First-principles data

PET-OMAD-S (machine-learned potential) run on tetragonal scheelite BiVO₄ [I4₁/a, #88] finished: volume = 12.6 Å³/atom [expt.: BiVO4 (Pbcn): volume 13.51 Å³/atom (diffraction)]
r2SCAN meta-GGA run on ordered InSb₀.₅As₀.₅ [P-6m2, #187], at 1 GPa finished: change in volume = -1.619 %